DFT results

[PBE] Ge3 Pb1 Si2 [F222]: V/N = 25.3 Å³/atom
[SevenNet-0 (machine-learned potential)] MnNi2Pd3Ge3 [Amm2]: V/N = 14.3 Å³/atom
[PET-OMat-S (machine-learned potential)] NiSi2 [Fm-3m]: V/N = 13.3 Å³/atom; vs expt.: volume = 13.17 Å³/atom (diffraction)
[PBEsol] Ca1 O6 Ru1 Sr1 Zr1 [I-4]: V/N = 12.4 Å³/atom
[PBEsol] Fe1 Ni1 [R-3m]: V/N = 10.8 Å³/atom; vs expt.: Fe1 Ni1 (P4/mmm): volume = 11.49 Å³/atom (diffraction)
[GFN1-xTB (tight binding)] Al2 As1 In1 P2 [Imm2]: V/N = 23.1 Å³/atom
[PBEsol] MgCd4HgSe3S3 [Cm]: V/N = 26.2 Å³/atom
[PBEsol] ordered Zr0.5Ti0.5Si0.5Ge0.5 [P2_1/m]: V/N = 16.4 Å³/atom
[PBE] As1 S1 Sb1 Te2 [C2/m]: V/N = 29.6 Å³/atom
[PBEsol] ordered Sc0.6Al0.2In0.2N [Cm]: V/N = 10.9 Å³/atom
[MACE-MPA-0 (machine-learned potential)] In1 Na5 Se4 [P2_1/m]: V/N = 27.1 Å³/atom
[MACE-MPA-0+D3(BJ) (machine-learned potential)] Cd1 S4 Se2 Zn5 [Cm]: V/N = 21.4 Å³/atom